At the rev-vdW-DF2 level, MoWTe₄ (space group P6̄m2, hexagonal) (remark: doubtful) shows a hole effective mass m_h* harmonically averaged over directions of 1.431 m₀.
According to PET-OMAD-S (machine-learned potential), molybdenum mononitride (space group P6₃/mmc, hexagonal) (-2.4% (0001) biaxial strain) (remark: without LO-TO splitting) has a highest phonon wavenumber at q = 0 (without LO–TO splitting) of 640 cm^-1.
According to AM05, HfVO₄ (space group Cmmm, orthorhombic) (-3% (001) biaxial strain) has a D(E) averaged from about 0.2 eV below to about 0.2 eV above E_F of 0.508 states/eV per atom, a DOS spin polarization near E_F of 99.99 % and a maximum site-projected spin moment of 0.981 Bohr magnetons.
According to PET-MAD-S 1.6+D3(BJ) (machine-learned potential), rock-salt GaN (space group Fm-3m) (+0.8% uniaxial strain along [111]) has a V/N of 9.3 Å³ per atom. As measured, unstrained GaN (P63mc) has a volume of 11.52 Å³/atom (diffraction).
According to rSCAN, CuMnSb (space group I4̄m2, tetragonal) (uniaxially strained by +2% along [001]) has a D(E) averaged from about 0.4 eV below to about 0.4 eV above E_F of 0.194 states/eV per atom and a maximum site-projected spin moment of 4.154 Bohr magnetons. Measurements on unstrained CuMnSb (cubic half-Heusler, F-43m) find an ordered moment of 3.9 μB (for Mn).
At the revPBE level, Mn₂PtPd (space group Pmmm, orthorhombic) (remark: not the ground state) shows a net magnetic moment μ of 2.20 Bohr magnetons per atom.
According to PET-OMat-S (machine-learned potential), Ni₃RhAl₄ (space group Im3̄m, cubic) (remark: without LO-TO splitting) has a highest phonon wavenumber at q = 0 (without LO–TO splitting) of 367 cm^-1.
At the WC level, cubic perovskite strontium tin oxide (external pressure of 4 GPa) shows a V/N of 13.3 Å³ per atom. Measurements on SrSnO3 (Pnma) at ambient pressure find a volume of 13.13 Å³/atom (diffraction).
At the r2SCANh level, SnZrGe₂Si₂N₈ (space group Pm, monoclinic) (-3% (010) biaxial strain) shows a calculated lowest direct bandgap of 3.093 eV.
According to r2SCAN, Zn₃O₄ (space group Fd3̄m, cubic) (remark: doubtful: it includes the strain energy of another functional's geometry) has a ΔE_f of -1.14 eV/atom.
According to r2SCAN, Nb2Ti3N5 (space group I4/mmm) (on the lattice of Hf2Ti3N5) has a mean NN distance of 2.161 Å and a ⟨d_NN⟩ (Nb site, 6-fold coordination) of 2.193 Å.
At the PET-OMAD-S (machine-learned potential) level, SrAl2PbO6 (space group P4/mmm) shows a V/N of 10.7 Å³ per atom.
According to LDA, alpha-vanadia (remark: doubtful: it relaxed to a cell whose proportions differ from the given one's by over 8%) has a V/N of 11.6 Å³ per atom. As measured, it has a volume of 12.91 Å³/atom (diffraction).
At the PBEsol level, RbKCd₂F₆ (space group Fm3̄m, cubic) shows a calculated band gap E_g of 2.94 eV.
According to Stillinger-Weber (force field), CdZnSSe (space group P3m1) has a V/N of 23.8 Å³ per atom.
At the PBEsol level, HfVN₂ (space group P6̄m2, hexagonal) shows a ΔE_f of -1.41 eV/atom.